Calculated properties

| formula | space group | system | theory | remark | calculated E$_{gap}$ [eV] | measured |
|---|---|---|---|---|---|---|
| Zr3GeO8 | Immm | -2% uniaxial strain along [010] | PBE0@PBE | - | 4.6 | - |
| CoAl$_2$O$_4$ (cobalt aluminum oxide) | Fd$\bar{3}$m, #227 | - | PBEsol | not the ground state; doubtful | 0.6 | CoAl2O4 (Fd-3m): band gap 3.9 eV (powder, nanostructure, diffuse reflectance) |
| LaYCo$_4$P$_4$ (lanthanum yttrium cobalt phosphide) | C2/m, #12 | spins antiparallel between neighbouring (110) planes | PBE | - | 0.0 | - |
| In5AlP4As2 | P3m1 | -1% biaxial strain in the (0001) plane | HSE06@PBE | - | 1.1 | - |
| HfZrO$_4$ (HZO) | C2/m, #12 | lattice parameters set to HfTiO$_4$ values | LAK | - | 5.8 | - |
| AlBNAs | P$\bar{6}$m2, #187 | lattice parameters set to AlBNP values | HSE06 | - | 0.9 | - |
| AuBr (gold monobromide) | F$\bar{4}$3m, #216 | - | PBE0 | - | 0.0 | - |
| SiO2 | Cmce | - | PBE | - | 5.4 | SiO2 (phase not stated): band gap 9.0 eV (indirect) |
| YScB$_4$N$_6$ | Cm, #8 | - | mBJ | - | 3.0 | - |
| SnHfO$_4$ (tin hafnium oxide) | Cmmm, #65 | - | revTPSS | - | 2.4 | - |
| Ge$_2$Sc$_2$STe$_4$ | Cm, #8 | - | PBE | - | 0.6 | - |
| double perovskite Ba$_2$ScNbO$_6$ | - | +0.8% (001) biaxial strain | HSE06 | - | 4.2 | - |
| Zn$_3$CdTe$_4$ (zinc cadmium telluride) | P$\bar{4}$3m, #215 | - | r2SCAN | - | 1.5 | - |
| W$_3$MoSe$_8$ (tungsten molybdenum selenide) | P$\bar{6}$m2, #187 | ε_[11$\bar{2}$0] = +2%, uniaxial | LDA+SOC | - | 0.8 | - |
| In$_3$Ga$_5$Se$_6$S$_2$ | P3m1, #156 | +2% (0001) biaxial strain | LDA | - | 0.2 | - |
| BiGe$_2$InTe$_5$ | P3m1, #156 | - | LDA | - | 0.0 | - |